compound  space group  system  functional  remark  result  experimental value
tetragonal CuMnAs  P4/nmm, No. 129  (100) surface, 3.5 Å slab  PBE  not the ground state  density of states N(E) averaged over approximately EF ± 0.2 eV 0.683 states/eV per atom; spin polarisation in the vicinity of the Fermi level -11.62 %; maximum spin magnetic moment on a single atom 3.028 Bohr magnetons  -
monoclinic Ba₂BiPbO₆  C2/m, No. 12  -  r²SCAN  -  theoretical density 8.073 g cm⁻³; mean nearest-neighbor separation 2.285 Å; a-axis length 10.59 Å; unit-cell edge length b 6.107 Å; lattice parameter c 6.146 Å; conventional unit cell angle β 125.5 degrees  -
InAlZnO4  R3m  (11-20) surface, 8.2 Å film  HSEsol  -  calculated band gap 3.10 eV  -
Ba3SrSn4O12  P-42m  -  PBE  -  theoretical density 6.734 g cm⁻³; mean nearest-neighbor separation 2.223 Å; a-axis length 5.859 Å; lattice parameter c 8.380 Å; average distance d_avg from Sr to the 8 nearest atoms 2.812 Å; average distance d_avg from Ba to the 8 nearest atoms 2.856 Å  -
Ta2Si  I4/mcm  -  revPBE  -  density of states N(E) averaged over approximately EF ± 0.4 eV 0.593 states/eV per atom  -
ZrGe2Si3N8  Pm  -  LDA  -  CBM effective mass 0.85 m₀  -
orthorhombic titanium monoselenide  Pnma, No. 62  (100) surface, 6.4 Å slab  PBE  doubtful: it includes the strain energy of another functional's geometry  E_surf 1.14 J m-2  -
ZrTiSi2  P21/m  under +1% of biaxial strain in the (100) plane (on the ordered crystal's own axes)  PBE  -  density of states N(E) averaged over approximately EF ± 0.4 eV 0.401 states/eV per atom  -
monoclinic dicopper tin trisulfide  Cc, No. 9  (010) surface, 5.7 Å slab  SCAN  -  IP 5.07 eV  Cu2SnS3 (Cc): ionisation energy 5.18 eV (powder, photoemission yield spectroscopy)
L10 PdPt  -  -  PBE  -  theoretical density 16.26 g cm⁻³; mean nearest-neighbor separation 2.789 Å; average distance d_avg from Pd to the 12 nearest atoms 2.792 Å; average distance d_avg from Pt to the 12 nearest atoms 2.792 Å  -
tetragonal LaSiGeTaO₈  I4̄m2, No. 119  -  HSE06  doubtful: it includes the strain energy of another functional's geometry  alloy formation enthalpy from the I4̄m2 parent compounds LaSi₂TaO₈ and LaGe₂TaO₈ 15.57 meV atom⁻¹  -
WNbTe₄  -  neutral Nb vacancy in a sheet, calculated in a cell of 36 atoms  PBEsol  -  density of states N(E) averaged over approximately EF ± 0.4 eV 0.540 states/eV per atom  -
SnSeTe  -  Se-site I in a sheet, 14.3% I-doped  PBEsol  -  geometric thickness (center to center of the outermost atoms) 3.795 Å; average distance from the dopant site to its 3 nearest neighbors 3.156 Å; relative change in area per atom 3.325 %  -
orthorhombic Ru₂NiSi₆  Immm, No. 71  -  PBE  -  density of states N(E) averaged over approximately EF ± 0.2 eV 0.364 states/eV per atom  -
orthorhombic CuAl₄  Immm, No. 71  (010) surface, 7.7 Å slab  PW91  doubtful: it includes the strain energy of another functional's geometry  E_surf 0.93 J m-2  -
monoclinic Al₄GeO₈  C2/m, No. 12  Al-site Cd (6-fold site), 1 of 8 replaced  r²SCAN  -  a-axis length 12.04 Å; unit-cell edge length b 2.966 Å; lattice parameter c 9.291 Å; average distance from the dopant site to its 6 nearest neighbors 2.179 Å; relative change in volume per atom 5.977 %  -